According to WC, Ag2CuNiAu4Sn4 in C2/m has a calculated band gap of 0.00 eV.
At the r²SCAN level, hexagonal HfNi2Sb in P6_3/mmc shows a volume of 15.5 Å³ per atom.
At the HSE06@PBE level, tetragonal zinc aluminum selenide (ZnAl2Se4) in I-4 shows a calculated band gap of 3.23 eV. When ZnAl2Se4 (I-4) is measured, the band gap is 3.5 eV (single crystal, 298 K).
At the GGA-PBEsol level, the neutral oxygen self-interstitial (O_{i}) in cubic BaSrZrTiO6 in F-43m (30-atom supercell) shows a largest shift of a host atom of 0.507 Å.
According to GGA-PBEsol, the (111) facet of cubic palladium (Pd) in Fm-3m (t_film = 11.2 Å) has a surface energy of 1.73 J/m². As measured, Pd (fcc, Fm-3m) has a mean surface energy of 2.1 J/m².
According to r²SCAN, a neutral V vacancy in Cu3VSe4 in P-43m (32-atom cell) has a calculated widest gap near the Fermi level of 0.579 eV and a calculated gap between filled and empty levels of 0.000 eV.
According to rVV10, KF in Fm-3m has a calculated widest gap near the Fermi level of 5.918 eV and a calculated gap between filled and empty levels of 5.918 eV. Experimentally, it has a band gap of 10.9 eV.
At the DFT-LDA level, the (11-20) surface of LiNbO2 in P63/mmc (5.7 Å film) shows a surface energy of 2.64 J/m².
According to r²SCAN, the (11-20) facet of yttrium hypocarbide electride (t_film = 9.0 Å) has a density of states within about 0.2 eV of the Fermi level of 0.923 states/eV per atom.
At the r²SCAN level, a bismuth substitutional on tellurium (Bi_{Te}) (site 2 of 3) in trigonal Mg4STe3 in P3m1 (substituted fraction x = 1/12) (remark: doubtful: the moment doesn't fit the electron count, so bands are partly filled on this k-mesh) shows a net spin moment of the cell of 0.778 μB and a largest spin moment on one atom of 0.261 μB.
At the GGA-PBE level, monoclinic Ga4PNAs2 in Pm shows a volume of 19.8 Å³ per atom.
At the GGA-PBE level, the (110) surface of Pd2BC2 in I4/mmm (6.1 Å film) shows a density of states within about 0.2 eV of the Fermi level of 0.476 states/eV per atom.
According to GGA-PBE, a gallium substitutional on silicon (Ga_{Si}) (site 4 of 6) in triclinic GeSi11 in P1 (substituted fraction x = 1/33) has a lattice constant a of 5.502 Å, a lattice constant b of 6.742 Å, a lattice constant c of 7.785 Å, a mean distance from the doped site to its 4 nearest neighbours of 2.427 Å and a change in volume per atom of 0.560 %.
According to revPBE+D3(BJ), the (11-20) facet of rhombohedral Zn2SSe in R3m (t_film = 4.0 Å) has an electron affinity of 3.18 eV.
At the DFT-LDA level, the (100) facet of monoclinic Sc2InAl2N5 in C2/m (t_film = 17.6 Å) shows an ionization energy of 4.25 eV.
According to PBEsol+D3(BJ), the (001) facet of orthorhombic CaBi2 in Cmcm (t_film = 9.1 Å) (remark: doubtful) has a density of states within about 0.2 eV of the Fermi level of 0.515 states/eV per atom.